Calculated properties

Cu2MnTiS2Se2 (Fmm2) / PET-OMat-S+D3(BJ) (machine-learned potential) (remark: not the ground state) / mean atomic volume 20.1 A^3/atom
Pt2Ge (P63/mmc) / HSE12+SOC / mean atomic volume 15.4 A^3/atom
β-cristobalite silica (I4̄2d), under uniaxial strain of +1% in the [100] direction / mBEEF / mean atomic volume 15.4 A^3/atom [experiment: unstrained SiO2 (P3221): volume = 12.56 Å³/atom (diffraction)]
Pd₅Ag₃ (Cmmm), under uniaxial strain of +0.8% in the [010] direction / HISS / mean atomic volume 15.9 A^3/atom